Computed values

According to PBEsol with the coupling to phonons, V<sub>3</sub>BN in Cmcm has an electronic specific heat coefficient γ of 9.05 mJ/(mol K²).
At the r²SCAN level, Li<sub>2</sub>Cu<sub>5</sub>S<sub>5</sub> in P6<sub>3</sub>/mmc shows a net magnetic moment μ of 0.00 μB per atom.
At the r2SCAN+U level, CoAl(BO<sub>3</sub>)<sub>2</sub> in P2/c shows a density ρ of 4.29 g/cm³ and an E<sub>compound</sub> − E<sub>competing</sub> phases of 29 meV per atom.
At the r2SCAN+rVV10 level, Cu<sub>6</sub>Pd<sub>3</sub>Te<sub>5</sub> in I4/mmm shows a net magnetic moment μ of 0.00 μB per atom.
According to r2SCAN+rVV10, BaZnSnS<sub>4</sub> in Ama2 has a shear elastic modulus of 19 GPa and a modulus of elasticity of 49 GPa.
According to HSE, RbMn4O8 in C2/m has a computed minimum direct energy gap of 2.26 eV.
At the r2SCAN+U level, T′-phase lanthanum cuprate shows a mean atomic volume of 14.4 A^3/atom. Experiment gives La2CuO4 (Cmce) a volume of 13.63 Å³/atom (diffraction).
At the an optimally tuned hybrid (PBE-based) level, rhombohedral TiSnGe2Se6 in R3, No. 146 shows a tuned amount of Fock exchange in the short range of 23.0 % and a spatial spread of the Wannier orbital on which the hybrid functional is tuned of 4.31 Å².
According to r2SCAN+rVV10, GeMo2O6 in P42/mnm has a visible light transmittance of a film 10 nm thick of 77 %, a plasmonic quality factor −ε<sub>1</sub>/ε<sub>2</sub> at 633 nm of 0.00, a reflectance at 633 nm of 18 %, a reflectivity difference ΔR between polarisations at λ = 633 nm of 17 points, a mean interband contribution to Im ε between 800 and 2500 nm of 8.2 and a volume-normalized absorption cross-section of a small spherical particle in water, averaged over λ = 700–1350 nm of 8.4 μm² per μm³.
According to r2SCAN+rVV10, TlCuHfTe<sub>3</sub> in P2<sub>1</sub>/m has a bulk modulus K of 35 GPa.
According to r²SCAN, RuAl2 in I4/mmm has a mean atomic volume of 13.7 A^3/atom.
At the r2SCAN with the coupling to phonons level, ZrNb2O in P4/nmm (spin-orbit: if heavy) shows a r2SCAN electronic specific heat coefficient γ, including any spin-orbit correction of 20.79 mJ/(mol K²).
According to Boltzmann equation in PET-MAD, on a structure that the potential relaxed and DFT didn't, Li5InSe4 in Pbca (temperature: 300) has an off-diagonal fraction κ<sub>OD</sub>/κ<sub>L</sub> at 300 K (phonon Boltzmann transport, MLFF) of 13.03 %, a τ<sub>4ph</sub>⁻¹/τ<sub>tot</sub>⁻¹ for heat-carrying phonons at T = 300 K (machine-learned potential, Boltzmann equation) of 7.9 %, a Λ at κ<sub>cum</sub>/κ<sub>L</sub> = 0.5 (MLP-based phonon BTE, 300 K) of 54.9 nm, an aa component of the lattice thermal conductivity tensor at 300 K (phonon Boltzmann equation, ML interatomic potential) of 1.32 W/mK, a BTE-calculated LTC along the b axis at 300 K using a machine-learning force field (MLFF) of 1.69 W/mK and a c-axis lattice thermal conductivity at 300 K from the Boltzmann transport equation with a machine-learned potential of 1.60 W/mK.
According to r²SCAN, LaOs3IrSb12 in R-3 (temperature: 300) has a lattice thermal conductivity along the most conductive direction at 300 K (BTE, r2SCAN) of 2.01 W/mK, a Tr(κ<sub>L</sub>)/3 of the isotopically pure material at 300 K (BTE, r2SCAN functional) of 2.01 W/mK, a Γ<sub>4ph</sub>/Γ<sub>total</sub> of heat-carrying phonons (r2SCAN, 300 K) of 20 %, a phonon mean free path at 50% cumulative lattice thermal conductivity at 300 K (BTE, r2SCAN) of 9.6 nm, an a-axis lattice thermal conductivity at 300 K (r2SCAN, phonon BTE) of 2.01 W/mK and a b-axis lattice thermal conductivity at 300 K from the Boltzmann transport equation with r2SCAN of 2.01 W/mK.
According to r²SCAN, NaZnSnBi(1 3 0) in P2<sub>1</sub>2<sub>1</sub>2<sub>1</sub> has a γ<sub>surf</sub> of 0.44 J/m².
At the r²SCAN level, ZrNb7 in P4/mmm shows a density ρ of 8.26 g/cm³, an E<sub>compound</sub> − E<sub>competing</sub> phases of 36 meV per atom, a crystal binding energy relative to isolated atoms of 6.30 eV per atom and a density of states at the Fermi level of 1.51 per eV per atom.